Simulation summary

GGA-PBEsol run on 3C-SiC (F-43m), (001) biaxial strain, ε∥ = +2%, ε⊥ = 0 (remark: without LO-TO splitting) finished: highest zone-center phonon frequency = 752 cm⁻¹ [experiment: unstrained SiC (3C (zinc blende), F-43m): highest zone-centre phonon 797.5 cm⁻¹ (292 K, FTIR reflectance)]
GGA-PBE run on PbZrO2Se (P4/mmm) finished: elastic constant C13 = 27.06 GPa, elastic constant C33 = 135.4 GPa, elastic constant C44 = 23.24 GPa, Poisson's ratio (Hill average) = 0.279
GFN1-xTB (tight binding) run on ordered MoS0.5Se1.5 (P3m1) (remark: doubtful: it relaxed to a cell whose proportions differ from the given one's by over 8%) finished: mean electron effective mass = 0.89 electron masses
HSE run on CrTi3ZrN5 (I4mm), -1.6% biaxial strain in the (001) plane finished: largest spin moment on one atom = 2.240 μB
SevenNet-l3i5+D3(BJ) (machine-learned potential) run on InGaO3 (R-3), +1% biaxial strain in the (0001) plane (remark: without LO-TO splitting) finished: highest zone-center phonon frequency = 618 cm⁻¹
GGA-PBE run on Mo2 S4 Se2 Ti1, two-dimensional structure finished: formation energy = -0.8 eV per atom
r²SCAN run on Al4 N3 P1 (P-43m) finished: lattice constant a = 4.654 Å, density = 2.981 g/cm³, mean distance to the nearest neighbour = 1.992 Å
GGA-PBEsol run on Cl4 Pb1 Sn1 (R-3m) (remark: doubtful: it includes the strain energy of another functional's geometry) finished: formation energy = -1.1 eV per atom
optB88-vdW run on Mo2 S8 V1 W1 (P-6m2), fixed TaWMo2S8 cell finished: net magnetic moment = 0.1 μB per atom
SevenNet-l3i5 (machine-learned potential) run on ordered In0.5Ga0.5P0.75Sb0.25 (Cm) finished: shear modulus (Hill average) = 30.54 GPa, Young's modulus (Hill average) = 77.53 GPa, Poisson's ratio (Hill average) = 0.269, Vickers hardness (empirical estimate) = 4.612 GPa, longitudinal speed of sound in a polycrystal = 4.527 km/s, transverse speed of sound in a polycrystal = 2.544 km/s
mBJ run on Li1 Nb1 S3 (R3c) finished: hole mass (harmonic mean over directions) = 0.872 m_e
r²SCAN run on Br1 Sb1 Sn2 (P-6m2), fixed Sn2SbCl cell finished: theoretical band gap = 0.0 eV
GGA-PBE run on Al2 C1 Mo4 O1 (P-3m1) (remark: doubtful: it includes the strain energy of another functional's geometry) finished: formation energy = -0.3 eV per atom
GGA-PBEsol run on ordered Ta0.5Nb0.5P (Fmm2) finished: density of states within about 0.4 eV of the Fermi level = 0.235 states/eV per atom, energy relative to the Pmm2 order = 0.145 meV/atom
PET-OMat-S (machine-learned potential) run on Bi3 Li1 Se6 Tl2 (C2/m) (remark: without LO-TO splitting) finished: highest zone-center phonon frequency = 163 cm⁻¹
r²SCAN run on ordered Zr0.25Ti0.75Si (Pm), at 8 GPa finished: density of states within about 0.2 eV of the Fermi level = 0.262 states/eV per atom